First-principles data

Crystal, Space group, Theory, Volume [Å3/atom], experiment
Ge1 S3 Sn1, #14, PBE0, 28.2, volume 24.47 Å³/atom (diffraction)